Compound, Space group, System, measured, Theory, Result
CsBaI3 (cesium barium iodide), No. 221, -, -, AM05, Poisson's ratio νH in the Hill approximation 0.354; polycrystalline longitudinal sound velocity 2.433 km/s; S-wave velocity of the polycrystalline material 1.156 km/s; Debye temperature derived from elastic moduli 100.4 K
zinc-blende CdSe, No. 216, -, "CdSe (P63mc): Poisson's ratio = 0.37, longitudinal speed of sound = 3.68 km/s (polycrystal, 295 K, ultrasonic pulse-echo), transverse speed of sound = 1.622 km/s (polycrystal, 295 K, ultrasonic pulse-echo), Debye temperature = 181 K", DFT-PBEsol, Poisson's ratio νH in the Hill approximation 0.366; polycrystalline longitudinal sound velocity 3.591 km/s; S-wave velocity of the polycrystalline material 1.652 km/s; Debye temperature derived from elastic moduli 182.0 K
NaCl-type HfC, -, -, "Poisson's ratio = 0.18 (298 K), Debye temperature = 553 K (from elastic constants, per gram-atom of alloy)", DFT-PBE, Poisson's ratio νH in the Hill approximation 0.191; polycrystalline longitudinal sound velocity 6.210 km/s; S-wave velocity of the polycrystalline material 3.837 km/s; Debye temperature derived from elastic moduli 543.2 K
cubic HfSrO3, No. 221, at 12 GPa, "HfSrO3 (orthorhombic perovskite, Pnma) at ambient pressure: longitudinal speed of sound = 6.118 km/s (ceramic, 298 K, 91% dense, ultrasonic pulse-echo), transverse speed of sound = 3531 m/s (ceramic, 298 K, 91% dense, ultrasonic pulse-echo), Debye temperature = 490 K (ceramic, from elastic constants, 91% dense, ultrasonic pulse-echo)", DFT (r2SCAN), Poisson's ratio νH in the Hill approximation 0.270; polycrystalline longitudinal sound velocity 7.048 km/s; S-wave velocity of the polycrystalline material 3.959 km/s; Debye temperature derived from elastic moduli 557.0 K
cubic perovskite BiKO3, No. 221, -, -, DFT-PBEsol, Poisson's ratio νH in the Hill approximation 0.200; polycrystalline longitudinal sound velocity 5.381 km/s; S-wave velocity of the polycrystalline material 3.295 km/s; Debye temperature derived from elastic moduli 439.0 K
cubic ZrCs2I6, -, -, -, DFT (r2SCAN), Poisson's ratio νH in the Hill approximation 0.268; polycrystalline longitudinal sound velocity 1.975 km/s; S-wave velocity of the polycrystalline material 1.113 km/s; Debye temperature derived from elastic moduli 103.0 K
GaB3P4, No. 215, -, -, PBE+D3(BJ), Poisson's ratio νH in the Hill approximation 0.186; Vickers hardness (empirical model) 16.68 GPa; polycrystalline longitudinal sound velocity 9.108 km/s; S-wave velocity of the polycrystalline material 5.658 km/s; Debye temperature derived from elastic moduli 777.9 K
LiAgSe, F-43m, on the lattice of LiAgS, -, PBE+D3(BJ), Poisson's ratio νH in the Hill approximation 0.430; polycrystalline longitudinal sound velocity 4.232 km/s; S-wave velocity of the polycrystalline material 1.478 km/s; Debye temperature derived from elastic moduli 194.4 K